[GGA-PBEsol] OsPd5 (space group Cmmm): lowest optical phonon at the zone centre (negative if imaginary) = 127.2 cm⁻¹
[r²SCAN] TiRuCoGa (space group F-43m): density = 8.882 g/cm³, mean distance to the nearest neighbour = 2.564 Å, lattice constant a = 5.921 Å, mean distance from the Ru site to its 8 nearest neighbours = 2.564 Å
[PET-OMat-S (machine-learned potential)] CoPdSn2 (space group P-3m1): volume = 18.9 Å³/atom
[HSE] Ca3Cd2Cu2As4 (space group P-3m1), using the Ca3Mg2Cu2As4 cell parameters: lowest optical phonon at the zone centre (negative if imaginary) = 51.73 cm⁻¹
[GGA-PBEsol] MgSO4 (space group Cmcm) (remark: without LO-TO splitting): top optical phonon = 1251 cm-1; vs measured: MgSO4 (Pnma): highest zone-centre phonon 1256 cm⁻¹ (powder, Raman spectroscopy)
[r2SCAN+D3(BJ)-ATM] RbZnInBr6 (space group P312): volume = 34.2 Å³/atom
[r²SCAN] LaCdGa2Al (space group I-4m2): resistivity times mean free path, ρλ (along c) = 19.30 10⁻¹⁶ Ω m²
[EAM (force field)] Ti4CoAg (space group P4/mmm) (remark: doubtful: it relaxed to a cell whose proportions differ from the given one's by over 8%): bulk modulus = 108 GPa
[r2SCAN+D3(BJ)-ATM] CsAuO2 (space group Cmcm): static permittivity = 6.2
[PBEsol0] 3R beta-CuCNS (space group R3m), +2% uniaxial strain along [11-20]: theoretical smallest direct gap = 4.313 eV; vs measured: CuCNS (rhombohedral beta-CuCNS, R3m): smallest direct gap 3.84 eV (film, UV-vis absorption)
[r2SCAN+rVV10] Zr2Ta3Al (space group Cmmm): density of states within about 0.4 eV of the Fermi level = 1.097 states/eV per atom
[optB88-vdW] HfW2N (space group P4/nmm) (remark: doubtful: it includes the strain energy of another functional's geometry): energy of formation = -0.93 eV/atom
[LDA] CdGaAsS (space group R3m): energy of formation = -0.50 eV/atom
[PET-OMat-S+D3(BJ) (machine-learned potential)] YTi2TaO8 (space group I-4m2): volume = 12.5 Å³/atom
[SevenNet-l3i5 (machine-learned potential)] MgCoMn3O8 (space group P63mc) (remark: not the ground state): elastic Debye temperature = 507.3 K
[GGA-PBEsol] CuAlI4 (space group I-4): lowest optical phonon at the zone centre (negative if imaginary) = 38.62 cm⁻¹, mean electronic relative permittivity = 4.641, long-wavelength refractive index (mean over directions) = 2.154, birefringence (extraordinary less ordinary index) = 0.073
[r²SCAN] WPd4 (space group R-3m): lattice constant a = 2.773 Å, lattice constant c = 33.90 Å, density = 13.45 g/cm³, mean distance to the nearest neighbour = 2.745 Å
[r²SCAN] BaLaCoO4 (space group I4mm): lowest optical phonon at the zone centre (negative if imaginary) = 96.83 cm⁻¹
[r²SCAN] NiCu2Si (space group I-4m2): density of states within about 0.2 eV of the Fermi level = 0.396 states/eV per atom, mean Fermi velocity = 7.382 10⁵ m/s, shear modulus (Hill average) = 51.48 GPa, Young's modulus (Hill average) = 141.7 GPa, elastic constant C11 = 236.1 GPa, elastic constant C12 = 148.6 GPa
[EDIP (force field)] SiC (space group P42/mnm), -1.6% biaxial strain in the (001) plane: volume = 11.1 Å³/atom; vs measured: unstrained SiC (R3m): volume 10.35 Å³/atom (diffraction)
[r²SCAN] GaAl4N2P3 (space group I-4m2), -0.8% (001) biaxial strain: strain normal to the (001) plane = 0.945 %
[HSE] BaHgPH (space group P4/nmm): lowest optical phonon at the zone centre (negative if imaginary) = 23.07 cm⁻¹
[GGA-PBEsol] NiCo2SiGe (space group P-6m2) (remark: without LO-TO splitting): top optical phonon = 469 cm-1
[LDA] MgCu2Al (space group C2/m): density of states within about 0.4 eV of the Fermi level = 0.235 states/eV per atom